Calculated properties

formula  space group  case  measured  theory  remark  result
hexagonal CdTe  -  -1% isotropic strain within the (0001) plane  CdTe (P63mc): band gap 1.47 eV (film, UV-Vis absorption)  PBE0@PBE  -  theoretical bandgap 2.2 eV
monoclinic Al2 As1 Ga1 Sb2  Pm, #6  [010], [100] shear strain component = +2.25%  -  HSE06@PBE  -  theoretical bandgap 1.0 eV
trigonal ordered Cd0.5Hg0.25Zn0.25S  P3m1, #156  20% unlike-species pairs, P3m1 ordering  -  HSE06@PBE  -  theoretical bandgap 1.6 eV
zincblende BP  F-43m, #216  -  band gap 2.0 eV (adamantine, 300 K)  HSE06  -  theoretical bandgap 2.0 eV
trigonal C3 Ge2 Pb1 Si4  P3m1, #156  -  -  PBEsol  -  volume per atom 15 Å³/atom
rhombohedral ordered Mg0.5Cd0.5Te  R3m, #160  +0.75% isotropic strain within the (0001) plane  -  PBEsol  -  unit-cell edge length a 4.613 Å; length of lattice vector c 22.20 Å; crystal density 4.773 g cm⁻³; mean NN distance 2.799 Å; smallest first-neighbour distance of tellurium 2.792 Å; longest Te–X distance (X = first-shell neighbor) 2.822 Å
cubic Co1 Fe7  Im-3m, #229  +1.2% isotropic strain within the (001) plane  -  PBEsol  -  average DOS within approximately ±0.2 eV of the Fermi level 0.835 states/eV per atom; spin polarization near EF 28.46 %; largest on-site spin moment 2.375 μB; mean in-plane stress σ∥ (positive = tensile) 3.831 GPa
trigonal Ge2 Si1  P3m1, #156  +1.5% isotropic strain within the (0001) plane  -  PBEsol  -  theoretical bandgap 0.2 eV
rhombohedral Mo1 N3 Ta1 W1  R3, #146  -  -  LDA  doubtful: the average over energy may be far from the value at the Fermi level itself, and can even change the other way  average DOS within approximately ±0.2 eV of the Fermi level 0.482 states/eV per atom
rhombohedral Li4 Pb1 Rh2 Zn1  R3m, #160  -  -  PBEsol  -  average DOS within approximately ±0.2 eV of the Fermi level 0.316 states/eV per atom
orthorhombic ordered PbHf0.5Ti0.5S3  Pmm2, #25  -  -  PBE  -  longest Ti–X distance (X = first-shell neighbor) 2.487 Å
rhombohedral ordered ZnSe0.4Te0.6  R3m, #160  -  -  PET-MAD-S 1.6 (machine-learned potential)  -  C44 23.85 GPa; Poisson's ratio (Voigt–Reuss–Hill average) 0.279; polycrystalline longitudinal sound velocity 3.971 km/s; transverse sound velocity vt of the polycrystalline aggregate 2.197 km/s; ΘD (elastic) 245.5 K
monoclinic O8 Rh1 Sb1 Sr4  C2/m, #12  uniaxial strain ε = +2.25% along [010]  -  PET-MAD-S 1.6 (machine-learned potential)  -  elastic strain energy 4.991 meV per atom; tension-positive uniaxial stress 4.798 GPa
tetragonal C2 Mo1 Si1  P-4m2, #115  -  -  PBEsol  -  average DOS within approximately ±0.2 eV of the Fermi level 0.685 states/eV per atom; mean magnitude of the group velocity on the Fermi surface 3.811 10⁵ m/s
orthorhombic Ca1 I2  Pnnm, #58  -  -  PW91  -  volume per atom 42 Å³/atom
Cd4S2SeTe  Pmmm  -  -  PBEsol  doubtful  average DOS within approximately ±0.2 eV of the Fermi level 0.163 states/eV per atom
rhombohedral Al4 Mo2 Ni1 Rh1  R-3m, #166  -  -  PBE  -  unit-cell edge length a 4.326 Å; length of lattice vector c 20.91 Å; crystal density 6.781 g cm⁻³; mean NN distance 2.588 Å; smallest first-neighbour distance of rhodium 2.551 Å; longest Rh–X distance (X = first-shell neighbor) 2.635 Å
tetragonal Al1 Fe1 La2 O6  P4/mmm, #123  pressurized to 4 GPa  -  PBE  -  theoretical bandgap 0.0 eV
ScAlO3  R-3c  -  ScAlO3 (Pnma): volume 9.30 Å³/atom (293 K, diffraction)  PET-OMat-S (machine-learned potential)  -  volume per atom 10 Å³/atom
triclinic ordered W0.5Mo0.5Te0.5Se1.5  P1, #1  uniaxial strain ε = +2% along [001]  -  r2SCAN+rVV10  -  longest Se–X distance (X = first-shell neighbor) 2.558 Å; average strain perpendicular to the loading direction -0.396 %
MgCu2-type ZrFe2  -  uniaxial strain ε = -1.5% along [110]  -  EAM (force field)  -  elastic strain energy 2.643 meV per atom; tension-positive uniaxial stress -4.129 GPa
Mg2AsCl  P3m1  +1.2% biaxial strain in the (0001) plane  -  GW (G₀W₀@LDA)  -  theoretical direct band gap 2.046 eV
S1 Sn1  -  atomically thin sheet, +1.6% uniaxial strain along the shortest lattice vector  -  PBEsol  -  unit-cell edge length a 4.104 Å; lattice parameter b 4.053 Å; mean NN distance 2.554 Å; thickness d from the bottommost to the topmost atom 2.813 Å; smallest first-neighbour distance of sulfur 2.554 Å; longest S–X distance (X = first-shell neighbor) 2.801 Å
rhombohedral Ge1 Te2 Zn1  R-3m, #166  -  -  LDA  without LO-TO splitting  maximum zone-center phonon frequency (no LO-TO splitting) 168 cm-1
orthorhombic ordered Ta0.5Nb0.5N  Amm2, #38  -  -  PBE  -  E_form -1.1 eV/atom
B1 InN  -  -  InN (phase not stated): band gap 0.7 eV (approximate, revised value)  AM05  doubtful: so small a gap may close between the k-points  theoretical bandgap 0.0 eV
ZrTiO4  I-4m2  -1% biaxial strain in the (001) plane  -  PBEsol+D3(BJ)-ATM  -  harmonic average of the effective mass of holes over crystal directions 2.842 m_0; elastic strain energy 2.116 meV per atom; mean in-plane stress σ∥ (positive = tensile) -2.681 GPa
cubic ordered BaHf0.5Zr0.5O3  Fm-3m, #225  +0.5% isotropic strain within the (001) plane  -  PBEsol  -  volume per atom 15 Å³/atom
rhombohedral Ge1 N2 Zn1  R3m, #160  pressurized to 12 GPa  Ge1 N2 Zn1 (Pna21) at ambient pressure: highest zone-centre phonon 785.9 cm⁻¹ (single crystal, polarized micro-Raman)  PW91  without LO-TO splitting  maximum zone-center phonon frequency (no LO-TO splitting) 800 cm-1
monoclinic C2 Ge2 Si3 Zr1  Cm, #8  -  -  MACE-MPA-0 (machine-learned potential)  without LO-TO splitting  maximum zone-center phonon frequency (no LO-TO splitting) 689 cm-1
CdZn3Te4  Amm2  -  -  PET-MAD-S 1.6 (machine-learned potential)  -  volume per atom 30 Å³/atom
trigonal Al1 As3 Ga2  P3m1, #156  -1.6% isotropic strain within the (10-10) plane  -  GW (G₀W₀@PBE)  -  theoretical bandgap 1.3 eV